DFT results

- NbO₂ in P4₂/n: r2SCANh mean atomic volume 14.3 Å³/atom; vs experiment: NbO2 (I41/a): volume = 11.71 Å³/atom (diffraction)
- FeCrO3 in C2/m: r2SCAN+U maximum local magnetic moment 3.70 μ_B, net magnetization 0.00 T, energy of the lowest non-ferromagnetic order relative to the ferromagnetic state -152.4 meV per magnetic atom
- ThSe₂ in P6̄2m: DFT-r2SCAN shear modulus μ 35 GPa, Young's modulus 94 GPa
- HfPtTeSe₆ in P2₁/m: r2SCAN+rVV10 net spin moment 0.00 μB per atom